Simulation summary

Crystal & Space group & experiment & Theory & Remark & Volume [Å³ per atom] \\
\hline
In2NAs & Pmc21 & - & PET-OMat-S (machine-learned potential) & - & 22.0 \\
SmRbS2 & R-3m, No. 166 & volume 28.34 Å³/atom (293 K, diffraction) & DFT (PBEsol) & - & 27.8 \\
In3GaAs2N2 & Pm & - & DFT (PBEsol) & - & 19.8 \\
Hf2SrBaO6 & Fm-3m, No. 225 & - & DFT (PBE) & - & 14.5 \\
MoPt2-type Pt2V & Immm, No. 71 & volume 14.39 Å³/atom (diffraction) & MEAM (force field) & - & 14.4 \\
ordered CdTe0.5Se0.5 & Pmc2_1, No. 26 & - & DFT (PBEsol) & - & 31.2 \\
CsO3Cl & Pmn2_1, No. 31 & CsO3Cl (R3m): volume 19.67 Å³/atom (298 K, diffraction) & MACE-MPA-0 (machine-learned potential) & doubtful: it relaxed to a cell whose proportions differ from the given one's by over 8% & 22.8 \\
ordered SnS1.5Te0.5 & Ima2, No. 46 & - & DFT (PBE) & - & 26.9 \\
fluorite SrF2 & Fm-3m, No. 225 & volume 15.54 Å³/atom (diffraction) & DFT-LDA & - & 15.2 \\
In2SbI & P6_3mc, No. 186 & - & PBE+D3(BJ) & - & 40.1 \\
NiCoFe2 & Imm2, No. 44 & - & PET-OMat-S (machine-learned potential) & - & 11.2 \\
ordered Sn0.25Si0.75 & P3m1, No. 156 & - & GFN1-xTB (tight binding) & - & 24.1 \\